compound; space group; case; method; remark; result; measured
GeS; -; nanosheet; DFT-PBE; -; VBM depth below vacuum 5.06 eV; -
(010)-oriented InGa4As3Sb2 surface; Cm; thickness t = 8.4 Å; DFT-PBEsol; -; surface energy per unit area 0.57 J m⁻²; -
(11-20)-oriented FeNiAs4 surface; R-3m; thickness t = 6.1 Å; DFT (LDA); doubtful: it includes the strain energy of another functional's geometry; surface energy per unit area 0.91 J m⁻²; -
HfMoC; P3m1; -; DFT-PBE; -; "cell length a 3.137 Å; cell length c 5.006 Å; D_calc 11.15 g/cm^3; mean nearest-neighbour distance 2.188 Å; closest atom–atom distance 2.151 Å"; -
Bi2SbAsSeTe5; Pm; -; DFT (LDA); doubtful: it includes the strain energy of another functional's geometry; energy of mixing ΔE_mix (reference states: Bi2Sb2SeTe5 and Bi2As2SeTe5, both in space group P2/m) -1.093 meV atom⁻¹; -
Sc2Co; I4/mcm; -; DFT-PBE; -; cell volume per atom 18.6 Å³/atom; volume 19.04 Å³/atom (diffraction)
CuPt-ordered In2AsSb; R3m; Zn substituting for In (next to 3 As and 1 Sb), 1 in 14; DFT-PBEsol; doubtful; density of electronic states g(E) within roughly 0.4 eV on either side of the Fermi level 0.142 states/eV per atom; -
wurtzite AlAs; P63mc; Ge substituting for Al, 1 in 18; DFT-PBE; doubtful; energy of substitution 1.60 eV; -
(010)-oriented Ge2N2O surface; Cmc2_1; thickness t = 5.8 Å; DFT-PBEsol; -; electron affinity 4.92 eV; -
BiCu; P6_3/mmc; neutral bismuth-on-copper antisite defect, periodic cell with 32 atoms; DFT-PBE; -; density of electronic states g(E) within roughly 0.4 eV on either side of the Fermi level 0.449 states/eV per atom; -
NbW2MoSe8; Pmm2; neutral niobium interstitial, 24-atom supercell, elemental reference states; rev-vdW-DF2; doubtful: the cells may differ in a second way, such as a distortion that only some of them made, so their differences needn't come from the stated change; defect formation energy 1.10 eV; -
(11-20)-oriented TiWCP surface; R3m; thickness t = 9.4 Å; DFT-PBEsol; -; density of electronic states g(E) within roughly 0.2 eV on either side of the Fermi level 0.638 states/eV per atom; -
Mo4SeS7; Cm; neutral Se-on-S antisite (site 2 of 7), 24-atom cell, from the pure elements; DFT (LDA); doubtful: it includes the strain energy of another functional's geometry; defect formation energy 0.75 eV; -
alpha-cristobalite SiO2; P41212; (100) surface, 10.1 Å film; HSE06@PBE; -; theoretical Eg (direct) 4.195 eV; bulk SiO2 (P42/mnm): optical gap 8.75 eV (single crystal, 290 K, optical absorption threshold)
Sr3ZrTi2O9; P-3m1; -; MACE-MPA-0+D3(BJ) (machine-learned potential); -; "polycrystalline shear modulus in the Voigt-Reuss-Hill approximation 100.5 GPa; polycrystalline Young's modulus (Hill) 251.8 GPa; C11 304.2 GPa; C12 104.1 GPa; C13 108.4 GPa; C33 277.3 GPa"; -
HfMoZrTi2N5; Cm; -; r²SCAN+SOC; -; density of electronic states g(E) within roughly 0.4 eV on either side of the Fermi level 0.376 states/eV per atom; -
AuCuSn2; Imm2; -; PET-OMat-S (machine-learned potential); -; E_f -0.12 eV per atom; -
ZrTiP2Cl2; -; sheet; DFT-PBEsol; doubtful; electron affinity 4.77 eV; -
NbMo3C2N2; P3m1; phosphorus-on-carbon substitution (next to 6 Mo), 1 out of 8; DFT-PBE; -; density of electronic states g(E) within roughly 0.4 eV on either side of the Fermi level 0.315 states/eV per atom; -
β-Ge3N4; P6_3/m; neutral interstitial hydrogen, periodic cell with 28 atoms; PBE+D3(BJ); doubtful; "net magnetic moment of the simulation cell (spin only) 0.166 Bohr magnetons; maximum local spin moment 0.006 Bohr magnetons"; -
Sc2Hf2CuAg3; I4mm; -; DFT-PBEsol; -; E_f -0.11 eV per atom; -
(010)-oriented Nb3WSi8 surface; Immm; thickness t = 12.2 Å; MACE-MPA-0 (machine-learned potential); -; surface energy per unit area 2.01 J m⁻²; -
Mo3ReS8; Pmm2; neutral rhenium-on-molybdenum antisite defect (site 1 of 3), periodic cell with 24 atoms; PBE+D3(BJ); -; "average displacement of first-nearest-neighbor atoms away from the defect site -0.009 Å; maximum host-atom displacement Δr_max 0.081 Å"; -
(100)-oriented GaAl2P3 surface; I-4m2; thickness t = 7.7 Å; DFT (LDA); -; VBM depth below vacuum 5.67 eV; -